Calculated properties

- antiperovskite Mn3InC: r2SCAN+rVV10 average DOS within approximately ±0.2 eV of the Fermi level 0.416 states/eV per atom, spin polarization P close to the Fermi level -51.32 %, max. atomic spin moment ms 3.399 Bohr magnetons
- cubic PbHfO3 (space group #221): PBE0 calculated electronic band gap 4.21 eV [lab value: PbHfO3 (perovskite, Pbam): band gap = 3.4 eV (optical measurement)]
- SnGeC2 (space group Cm): rev-vdW-DF2 hole conductivity effective mass (directional harmonic mean) 0.393 m0
- half-Heusler ScNiBi: PBEsol Voigt–Reuss–Hill shear modulus 59.89 GPa, polycrystalline Young's modulus (Hill) 150.0 GPa, elastic modulus C11 188.2 GPa, elastic modulus C12 57.23 GPa, elastic modulus C44 56.41 GPa
- CdPbSTe (space group P3m1): PET-MAD-S 1.6 (machine-learned potential) cell volume per atom 34.4 Å³/atom
- LiAlS2 (lithium aluminum sulfide) (space group #156): PET-OMat-S (machine-learned potential) cell volume per atom 20.1 Å³/atom
- TiNiSi4 (titanium nickel silicide) (space group #22), P = 20 GPa: PBEsol lattice constant a 4.466 Å, unit-cell parameter b 7.567 Å, c 8.331 Å, calculated density 5.164 g/cc, average distance from each atom to its closest neighbor 2.444 Å
- Ti3Co5B2 (titanium cobalt boride) (space group #127): PBE E_f -0.56 eV/atom
- SrZrO3 (space group Pnma), -1.5% uniaxial strain along [010]: PBEsol (remark: doubtful) hole conductivity effective mass (directional harmonic mean) 2.996 m0
- Na2PdC2 (sodium palladium carbide) (space group #164), biaxially strained by +1% in the (0001) plane: PBEsol conduction-band effective mass 0.21 m0
- intermetallic RuCuAl2 (space group #123): SevenNet-0 (machine-learned potential) K0 170 GPa
- La2VMoN4 (space group P-6m2), on the lattice of La2TiMoN4: PBEsol average distance from each atom to its closest neighbor 2.240 Å, average distance from the V site to its 6 nearest neighbors 2.146 Å
- CSi9 (space group I-4m2): vdW-DF-cx (remark: doubtful: it includes the strain energy of another functional's geometry) E_f 0.16 eV/atom
- Ag1 Ba1 F1 Te1 (space group #129): PBE0 calculated electronic band gap 3.22 eV
- B1 HfC: PBEsol average DOS within approximately ±0.2 eV of the Fermi level 0.145 states/eV per atom
- HfZrTi2S8 (hafnium zirconium titanium sulfide) (space group #6): PBE S-site bond distance averaged over the first neighbor shell 2.543 Å
- CsCl (cesium chloride) (space group #194): PBEsol static εr 4.4 [lab value: CsCl (Pm-3m): static permittivity = 7.2 (table mostly at 300 K)]
- Hg5 Se4 Te1 (space group #119), uniaxial strain ε = +1% along [001]: Stillinger-Weber (force field) strain-induced change in total energy 0.324 meV per atom, σ_uniaxial (tensile > 0) 0.357 GPa
- Ge2 Hf1 O8 Zr1 (space group #89), biaxially strained by -2.4% in the (001) plane: PBEsol strain-induced change in total energy 18.22 meV per atom, ⟨σ∥⟩ (tension positive) -12.01 GPa
- Bi1 Na6 P1 (space group #187), biaxially strained by +2.25% in the (0001) plane: PBEsol lattice strain perpendicular to the (0001) planes -0.400 %
- Br1 Hf2 P1 Si2 (space group #99): PBE minimum optical phonon frequency ω_min at the Γ point (imaginary modes negative) 88.88 cm⁻¹
- ZrTiO4 (zirconium titanium oxide) (space group #65), biaxially strained by +1% in the (001) plane: PBE cell volume per atom 12.0 Å³/atom
- rhombohedral GeTe, P = 1.5 GPa: PBEsol minimum optical phonon frequency ω_min at the Γ point (imaginary modes negative) 73.25 cm⁻¹
- AlIn5As6 (aluminum indium arsenide) (space group #8), uniaxial strain ε = -2% along [010]: PBEsol maximum first-shell bond length around arsenic 2.641 Å, strain averaged over the two transverse directions 0.586 %
- As2 Ga4 P1 Sb1 (space group #156): PBEsol elastic modulus C44 31.71 GPa, Poisson's ratio νH in the Hill approximation 0.257, Vickers hardness (empirical model) 5.744 GPa, speed of sound (longitudinal, polycrystalline) 4.747 km/s, polycrystalline shear wave velocity 2.716 km/s, elastic-constant Debye temperature TD 314.1 K
- Pb6 Se5 Te1 (space group #156): SevenNet-0 (machine-learned potential) (remark: without LO-TO splitting) maximum zone-center phonon frequency (no LO-TO splitting) 131 cm⁻¹
- LiMg2 (space group P63/mmc), +2% uniaxial strain along [0001], other dimensions held: PBE average distance from each atom to its closest neighbor 3.110 Å, shortest bond length from Li to its first coordination sphere 3.110 Å, maximum first-shell bond length around lithium 3.151 Å
- Co5NiSi3 (space group Amm2): MACE-MPA-0 (machine-learned potential) minimum optical phonon frequency ω_min at the Γ point (imaginary modes negative) 85.25 cm⁻¹
- δ-WN (space group #187), biaxially strained by -1.5% in the (11-20) plane: SCAN cell volume per atom 9.9 Å³/atom [lab value: unstrained WN (P-6m2): volume = 10.23 Å³/atom (diffraction)]
- MgZn2S3 (magnesium zinc sulfide) (space group #156), P = 2 GPa: HSE06@PBE calculated Eg^dir 3.473 eV
- c-ZrO2: LDA cell volume per atom 10.7 Å³/atom [lab value: volume = 10.99 Å³/atom (diffraction)]
- KCuO (potassium copper oxide) (space group #15), P = 2.5 GPa: r2SCAN calculated electronic band gap 1.87 eV